{"formula": "MgLaCu", "sg": "P-62m", "case": "neutral lanthanum vacancy (V_La), 27 atoms/cell", "xc": "r²SCAN", "density of states within about 0.4 eV of the Fermi level [states/eV per atom]": 0.814}
{"formula": "A15 Cr3Rh", "xc": "GGA-PBEsol", "density of states within about 0.4 eV of the Fermi level [states/eV per atom]": 1.412}
{"formula": "V5Se4", "sg": "I4/m", "xc": "GGA-PBEsol", "density of states within about 0.4 eV of the Fermi level [states/eV per atom]": 0.719}
{"formula": "NiCu5", "sg": "C2/m", "case": "(100)-oriented surface, 7.5 Å slab", "xc": "LDA", "work function [eV]": 4.49}
{"formula": "Sc6SiAs2Se3", "sg": "C2/m", "xc": "BEEF-vdW", "density of states within about 0.4 eV of the Fermi level [states/eV per atom]": 0.362}
{"formula": "MgZrCo2", "sg": "Fm-3m", "xc": "GGA-PBEsol", "density of states within about 0.4 eV of the Fermi level [states/eV per atom]": 0.564}
{"formula": "Cd3S2Te", "sg": "P3m1", "case": "(11-20)-oriented surface, 8.5 Å slab", "xc": "vdW-DF-cx", "electron affinity [eV]": 4.07}
{"formula": "Zr2NbPt9", "sg": "P4/mmm", "case": "neutral niobium-on-zirconium antisite (Nb_Zr), 24 atoms/cell", "xc": "LDA", "density of states within about 0.4 eV of the Fermi level [states/eV per atom]": 0.836}
{"formula": "InGa4AlSb6", "sg": "P2", "case": "neutral Ga vacancy (site 1 of 2), 24-atom cell, from the pure elements", "xc": "GAM", "remark": "doubtful: it includes the strain energy of another functional's geometry", "formation energy [eV]": 1.46}
{"formula": "Rb2ThCl2I4", "sg": "C2/m", "case": "neutral iodine vacancy (V_I), 36 atoms/cell", "xc": "r²SCAN+rVV10", "net spin moment of the cell [μB]": 1, "largest spin moment on one atom [μB]": 0.345}
{"formula": "Ca4MnHgO6", "sg": "C2/m", "xc": "PBEsol+DMFT", "largest lasting moment of a d shell in the paramagnet [μB]": 4.840, "largest instantaneous moment of a d shell [μB]": 4.856}
{"formula": "In3Ga2Sn2", "sg": "C2/m", "case": "(100)-oriented surface, 10.2 Å slab", "xc": "HSE", "remark": "doubtful", "work function [eV]": 4.00}
{"formula": "CuAlGe", "sg": "F-43m", "case": "(110) surface, 8.1 Å film", "xc": "PET-MAD-S 1.6 (machine-learned potential)", "surface energy [J/m2]": 1.01}
{"formula": "ZrFe4Al8", "sg": "C2/m", "case": "neutral aluminum vacancy (V_Al) (12-fold site), 26-atom supercell, elemental reference states", "xc": "r²SCAN", "formation energy [eV]": 2.57}
{"formula": "FePd2Pt2", "sg": "Cm", "xc": "HSE12", "density of states within about 0.4 eV of the Fermi level [states/eV per atom]": 0.418, "spin polarisation near the Fermi level [%]": -47.33, "largest spin moment on one atom [μB]": 3.776}
{"formula": "SrTe2", "sg": "Pnma", "case": "neutral tellurium vacancy (V_Te) (8-fold site), 24 atoms/cell", "xc": "HSE", "remark": "doubtful: the cells may differ in a second way, such as a distortion that only some of them made, so their differences needn't come from the stated change", "calculated widest gap near the Fermi level [eV]": 1.417, "calculated gap between filled and empty levels [eV]": 1.417}
{"formula": "ZnSnO3", "sg": "Pnc2", "case": "(010)-oriented surface, 11.7 Å slab", "measured": "bulk ZnSnO3 (R-3): optical gap = 3.7 eV (at an unstated temperature, by optical absorption)", "xc": "HISS", "calculated smallest direct gap [eV]": 3.413}
{"formula": "Cd8S3Se3Te2", "sg": "Pm", "case": "neutral selenium-on-sulfur antisite (Se_S) (site 1 of 2), 32-atom supercell, elemental reference states", "xc": "PET-OMAD-S (machine-learned potential)", "formation energy [eV]": 0.12}
{"formula": "Y4In2O", "sg": "I4/mmm", "case": "neutral oxygen vacancy (V_O), 35 atoms/cell", "xc": "GGA-PBEsol", "density of states within about 0.4 eV of the Fermi level [states/eV per atom]": 0.619}
{"formula": "Mg6Bi2N", "sg": "Fm-3m", "case": "(111)-oriented surface, 15.6 Å slab", "xc": "r²SCAN", "surface energy [J/m2]": 0.52}
{"formula": "BeCdGeO4", "sg": "I-4", "case": "bismuth on the germanium site (Bi_Ge), sublattice concentration 1/5", "xc": "HSE", "calculated widest gap near the Fermi level [eV]": 1.393, "calculated gap between filled and empty levels [eV]": 1.034, "net spin moment of the cell [μB]": 1, "largest spin moment on one atom [μB]": 0.181}
{"formula": "Ca2Ir4Ga3Al", "sg": "P-4m2", "case": "zinc on the gallium site (Zn_Ga) (4-fold site), sublattice concentration 1/12", "xc": "HSE", "density of states within about 0.4 eV of the Fermi level [states/eV per atom]": 0.299}
{"formula": "KCuTe", "sg": "P-6m2", "case": "(11-20) surface, 6.6 Å film", "xc": "LDA", "electron affinity [eV]": 2.83}
{"formula": "MoSi2-type Ti2Pd", "case": "indium on the titanium site (In_Ti), sublattice concentration 1/18", "xc": "LDA", "density of states within about 0.4 eV of the Fermi level [states/eV per atom]": 0.881}
{"formula": "Mg2Cd2S3Se", "sg": "Cm", "xc": "PBEsol+D3(BJ)", "electron effective mass [m_e]": 0.18}
{"formula": "La2CuO4", "sg": "Cmce", "case": "Te substituting for Cu, 1 in 4", "xc": "r²SCAN+SOC", "remark": "doubtful: it includes the strain energy of another functional's geometry", "substitution energy [eV]": 3.06}
{"formula": "TaW5Mo2", "sg": "Pbam", "case": "neutral tantalum vacancy (V_Ta), 32 atoms/cell", "xc": "r²SCAN+D3(BJ)-ATM", "density of states within about 0.4 eV of the Fermi level [states/eV per atom]": 0.539}
{"formula": "Sb4Se5S", "case": "isolated sheet", "xc": "GGA-PBEsol", "remark": "doubtful", "electron affinity [eV]": 4.45}
{"formula": "CdGaAsS", "sg": "R3m", "case": "(11-20) surface, 4.0 Å film", "xc": "LDA", "remark": "doubtful: it includes the strain energy of another functional's geometry", "surface energy [J/m2]": 0.59}
{"formula": "SnHfSe3", "sg": "P21/m", "case": "sheet, 2 layers", "xc": "N12-SX", "calculated smallest direct gap [eV]": 0.765}
{"formula": "FeSO4", "sg": "Pmn2_1", "case": "(100)-oriented surface, 11.9 Å slab", "xc": "GAM", "remark": "not the ground state", "largest spin moment on one atom [μB]": 3.656}
{"formula": "Ta5Ru6Cu", "sg": "Immm", "case": "(001)-oriented surface, 6.6 Å slab", "xc": "rev-vdW-DF2", "work function [eV]": 5.17}